First-principles data

[GGA-PBE] Pt3Ir [P4/mmm] (remark: doubtful): mean Fermi velocity = 3.181 10⁵ m/s
[PBE+D3(BJ)] InGaSeTe [P3m1], sheet, 1 layer: mean electron effective mass = 0.15 m_e
[GGA-PBEsol] NaTl [Fd-3m], (001) surface, 9.3 Å film: calculated band gap = 0.0 eV
[HSE06@PBE] CdHgS2 [P3m1], (11-20) surface, 4.2 Å film: calculated smallest direct gap = 2.736 eV
[AM05] SnGe4Si(010) surface [Imm2], H-passivated thin film, t = 6.2 Å (remark: doubtful: it includes the strain energy of another functional's geometry): surface energy relative to the bulk and H2 molecules = 0.334 J/m²
[PET-OMAD-S (machine-learned potential)] GaAlSb2 [Cm]: shear modulus (Hill average) = 27.72 GPa, Young's modulus (Hill average) = 69.77 GPa, highest zone-centre vibration of the computed cell = 318.0 cm⁻¹, Poisson's ratio (Hill average) = 0.259, Vickers hardness (empirical estimate) = 4.185 GPa, longitudinal speed of sound in a polycrystal = 4.168 km/s; vs experiment: Al0.5Ga0.5Sb (alloy, F-43m): Knoop hardness 335 kgf/mm², or 3.29 GPa (polycrystal)
[PET-OMat-S (machine-learned potential)] Co8GeSi7 [R3]: shear modulus (Hill average) = 108.5 GPa, Young's modulus (Hill average) = 277.5 GPa, elastic constant C11 = 355.8 GPa, elastic constant C12 = 136.8 GPa, elastic constant C13 = 133.3 GPa, elastic constant C33 = 359.5 GPa
[WC] ZnCdC4N4S4 [I-4], point defect N_S^{0}, pure-element reservoirs, 28-atom supercell (remark: doubtful: it includes the strain energy of another functional's geometry): formation energy = 2.0 eV
[GGA-PBE] SnNi2Sc2 [P4/mbm]: volume = 17 Å³/atom; vs experiment: volume 17.00 Å³/atom (diffraction)
[r2SCAN+rVV10] 1T-TiSe2, two-dimensional crystal, 3-layer stack: density of states within about 0.2 eV of the Fermi level = 0.225 states/eV per atom
[RPBE] Si3As4 [P-43m]: volume = 23 Å³/atom
[GGA-PBEsol] SnNaS2(11-20) surface [R-3m], 3.8 Å thick: density of states within about 0.2 eV of the Fermi level = 0.657 states/eV per atom
[BLYP] Nb3TaN4(100) surface [Imm2], 7.4 Å thick (remark: doubtful: it includes the strain energy of another functional's geometry): surface energy = 1.9 J/m2
[r2SCAN+D3(BJ)] AuLiI4 [P21/c], two-dimensional crystal, 1L: calculated band gap = 1.1 eV
[BLYP] NiSi(010) surface [Pmmn], 14.6 Å thick: work function = 4.3 eV; vs experiment: NiSi (Pnma): work function 4.82 eV
[GGA-PBE] Al5Cu3Ir [Imm2] (remark: doubtful: the k-mesh, or the interpolation on it, may be too coarse): density of states within about 0.2 eV of the Fermi level = 0.342 states/eV per atom